Computed values

| crystal | space group | case | functional | result | experimental value |
|---|---|---|---|---|---|
| HfMoSi | Pnma | - | r2SCAN | specific surface energy of the easiest face in its most favourable termination 2.51 J m⁻² | - |
| hexagonal Sr2Mg12Pt7(21-30) surface | P-6, no. 174 | - | r2SCAN | surface energy γ 1.0 J m⁻² | - |
| Ho8Cr7TeO32 | I222 | - | r2SCAN+U | volume per atom 13 Å³/atom | - |
| wurtz-stannite Cu2CdSiS4 | - | - | an optimally tuned hybrid (PBE-based, with a spin-orbit correction) | computed difference between the minimum direct gap and the fundamental gap with the optimally tuned hybrid functional 0.00 eV | - |
| tetragonal ErAu2 | I4/mmm, no. 139 | - | r2SCAN | volume per atom 20 Å³/atom | volume 19.94 Å³/atom (diffraction) |
| monoclinic FeNiAs4 | P21/c, no. 14 | - | r2SCAN | compression modulus 121 GPa | - |
| tetragonal Pt4BeZn3 | P4/mmm, no. 123 | - | r2SCAN | volume per atom 13 Å³/atom | - |
| tetragonal TmCo2Ge2(105) surface | I4/mmm, no. 139 | - | r2SCAN | surface energy γ 1.4 J m⁻² | - |
| tetragonal ThCu2Ge2(112) surface | I4/mmm, no. 139 | - | r2SCAN | workfunction 4.3 eV | - |
| rhombohedral Ca2Ni16Ga(11-23) surface | R3m, no. 160 | - | r2SCAN | surface energy γ 1.9 J m⁻² | - |
| monoclinic Bi2WO6(20-1) surface | C2/m, no. 12 | - | r2SCAN+rVV10 | electron affinity χ from a semilocal functional 4.64 eV; semilocal IP 6.99 eV | - |
| orthorhombic SiAs2 | Pbam, no. 55 | - | r2SCAN+D4 | computed electronic band gap 1.2 eV | - |
| petedunnite (CaZnSi2O6) | C2/c | - | G0W0 with spin-orbit coupling | computed electronic band gap 7.3 eV | - |
| monoclinic Ba2GeP2 | P21/c, no. 14 | - | HSE06 | computed lowest direct bandgap 1.18 eV | - |
| orthorhombic CaInI3 | Cmcm, no. 63 | - | r2SCAN+rVV10 | enthalpy of formation -1.3 eV/atom | - |
| La2Th2C3 | R-3m | compare: elements | PBEsol | volume calculated with the PBEsol functional 22.35 Å³/atom; E_f (PBEsol) -0.213 eV/atom | - |
| hexagonal InMo3Te3(10-10) surface | P63/m, no. 176 | - | r2SCAN+rVV10 | surface energy γ 0.3 J m⁻² | - |
| 9R-BaMnO3 | R-3m, no. 166 | - | r2SCAN, Reuss's bound at 300 K | Reuss bulk modulus KR at 300 K (r2SCAN) 113.1 GPa | - |
| rhombohedral Nd2Co13Ru4(10-11) surface | R3m, no. 160 | - | r2SCAN | surface energy γ 1.9 J m⁻² | - |
| trigonal MgTa2O6 | P321, no. 150 | - | r2SCAN | net magnetic moment μ 0.0 Bohr magnetons per atom | - |
| tetragonal ZnIn2SnP4 | I-42m, no. 121 | point defect As(Zn) | the study of a defect in HSE06 (with r2SCAN's lattice and size correction) | HSE06 donor ionization energy 0.11 eV; min(ET − EV, EC − ET) for the deepest defect level in HSE06 0.39 eV | - |
| monoclinic Na2Hg2Se3 | C2/c, no. 15 | - | r2SCAN | enthalpy of formation -0.7 eV/atom | - |
| monoclinic HfTi2O6(10-1) surface | C2/m, no. 12 | - | r2SCAN | surface energy γ 0.9 J m⁻² | - |
| rhombohedral RbCd(NO2)3 | R3, no. 146 | - | r2SCAN+rVV10 | volume per atom 14 Å³/atom | volume 14.11 Å³/atom (diffraction) |
| LuAP (LuAlO3) | - | point defect Na(i) | r2SCAN, against HSE06's band edges | EC − ED 1.68 eV; distance of the deepest charge transition level from the closer band edge 1.68 eV | - |
| NbSeF9 | R3 | As on Se's site | the study of a defect (r2SCAN+rVV10, along one configuration coordinate) | HR factor of the defect 36.4; RT width of the acceptor PL band 0.926 eV | - |
| rhombohedral Rb2GeTeO6 | R3, no. 146 | - | r2SCAN | compression modulus 69 GPa | - |
| orthorhombic YZr4N5(010) surface | Immm, no. 71 | slab: large | r2SCAN | ΔE_O* (r2SCAN) -1.299 eV | - |
| antiperovskite Nd3SnN | Pm-3m | - | r2SCAN | compression modulus 85 GPa | - |
| tetragonal Ag2BeGeS4 | I-4, no. 82 | - | r2SCAN | compression modulus 71 GPa | - |
| AgCuAl2O4 | P-6m2 | - | r2SCAN+rVV10 | compression modulus 185 GPa | - |
| monoclinic TiNb2C2 | C2/c, no. 15 | - | PBEsol | enthalpy of formation -0.7 eV/atom | - |